B2 PdAl, at 5 GPa by rSCAN (remark: without LO-TO splitting) → maximum zone-center phonon frequency (no LO-TO splitting) 247 cm-1
LiSrGaP2 (I-4m2), -1% uniaxial strain along [110] by PBEsol (remark: without LO-TO splitting) → maximum zone-center phonon frequency (no LO-TO splitting) 453 cm-1
Cu₂O (Pn3̄m), +0.75% uniaxial strain along [001] by PBE (remark: without LO-TO splitting) → maximum zone-center phonon frequency (no LO-TO splitting) 621 cm-1; vs experiment: unstrained Cu2O (cuprite, Pn-3m): highest zone-centre phonon = 605 cm⁻¹ (single crystal, infrared reflectance with Kramers-Kronig transformation)
Cd₂HgS₃ (P3m1), -1% biaxial strain in the (0001) plane by Stillinger-Weber (force field) (remark: without LO-TO splitting) → maximum zone-center phonon frequency (no LO-TO splitting) 381 cm-1